Computed values

Crystal & Symmetry & Case & Functional & Remark & Result & experiment \\
\hline
PdIr & R-3m & -1.2% biaxial strain in the (0001) plane & PW91 & - & density of states within about 0.2 eV of the Fermi level 1.229 states/eV per atom; mean Fermi velocity 4.081 10⁵ m/s & - \\
CaZn2O3 & C2 & - & SevenNet-l3i5 (machine-learned potential) & - & bulk modulus 102 GPa & - \\
ordered Sc0.5In0.5N & C2/m & - & DFT (PBE) & doubtful: it includes the strain energy of another functional's geometry & energy of formation -0.74 eV per atom & - \\
Mo4RuCo & R-3m & at 3 GPa & DFT (PBEsol) & - & computed band gap 0.00 eV & - \\
hcp Pb & P63/mmc & - & r2SCAN meta-GGA & - & volume 31.0 Å³ per atom & volume = 29.31 Å³/atom (diffraction) \\
Sc2In3AlN6 & Pmm2 & - & DFT (PBE) & doubtful: it includes the strain energy of another functional's geometry & energy of formation -0.58 eV per atom & - \\
ordered Hf0.25Zr0.75N & R-3m & - & PW91 & - & density of states within about 0.2 eV of the Fermi level 0.309 states/eV per atom & - \\
Zr2SnPtS8 & C2/m & +1.2% biaxial strain in the (100) plane & PET-OMAD-S (machine-learned potential) & - & energy relative to the unstrained cell 1.422 meV/atom; mean in-plane stress, positive in tension 0.870 GPa & - \\
AgAlTe2 & Amm2 & - & AM05 & - & density of states within about 0.2 eV of the Fermi level 0.238 states/eV per atom; mean Fermi velocity 9.096 10⁵ m/s & - \\
Zn6WO8 & Fm-3m & at 4 GPa & HSE03 & - & computed band gap 0.00 eV & - \\
CuAu-ordered Ga0.5Al0.5As & P-4m2 & -1% uniaxial strain along [001] & GW (G0W0@PBE) & - & computed band gap 1.84 eV & - \\
AuBr & P42/ncm & -1.2% biaxial strain in the (001) plane & PBE+D3(BJ) & - & lattice constant a 4.155 Å; lattice constant c 12.53 Å; density 8.500 g/cm³; mean distance to the nearest neighbour 2.492 Å; shortest distance from Br to its first shell of neighbours 2.492 Å; longest distance from Br to its first shell of neighbours 2.492 Å & unstrained AuBr (P42/ncm): a = 4.296, c = 12.146 Å (diffraction); unstrained AuBr (phase not stated): density = 7.9 g/cm³ \\
ZnSiCS & P3m1 & - & DFT (PBEsol) & - & elastic Debye temperature 625.4 K & - \\
Sc2Bi2As3Br3 & C2/m & - & PBE+D3(BJ) & - & energy of formation -0.90 eV per atom & - \\
WSSe & - & isolated sheet, +1% biaxial strain in its plane & DFT (PBEsol) & - & computed band gap 1.69 eV & - \\
CdZnTe2 & P3m1 & +1.5% biaxial strain in the (0001) plane & CHGNet 0.3.0 (machine-learned potential) & - & volume 33.1 Å³ per atom & - \\
InAlO3 & R-3c & - & MACE-MPA-0 (machine-learned potential) & - & shear modulus (Hill average) 49.85 GPa; Young's modulus (Hill average) 136.6 GPa; elastic constant C11 288.2 GPa; elastic constant C12 233.2 GPa; elastic constant C13 80.21 GPa; elastic constant C33 262.4 GPa & - \\
HfSnO4 & P-3m1 & - & optB88-vdW & - & computed band gap 2.11 eV & - \\
ordered NiGe0.5Si0.5 & Pmc21 & -1.5% uniaxial strain along [100] & DFT (PBEsol) & - & longest distance from Ge to its first shell of neighbours 2.410 Å; mean transverse strain 0.646 % & - \\
MoSTe & R3m & -1% uniaxial strain along [1-100] & rVV10 & - & energy relative to the unstrained cell 0.982 meV/atom; uniaxial stress, positive in tension -1.441 GPa & - \\
WMo3S8 & P-6m2 & - & rev-vdW-DF2 & - & hole mass (harmonic mean over directions) 0.789 m_e; shear modulus (Hill average) 41.39 GPa; Young's modulus (Hill average) 100.4 GPa; elastic constant C11 228.7 GPa; elastic constant C12 55.29 GPa & - \\
Hf4S3SeTe4 & P3m1 & - & DFT (PBE) & doubtful: it includes the strain energy of another functional's geometry & energy of formation -1.27 eV per atom & - \\
Ba2LaNbO6 & C2/m & +1.5% biaxial strain in the (010) plane & DFT (PBEsol) & doubtful & hole mass (harmonic mean over directions) 3.076 m_e & - \\
InAs & P4/mmm & on the lattice of InSb & PBEsol+D3(BJ) & - & density of states within about 0.2 eV of the Fermi level 0.510 states/eV per atom & - \\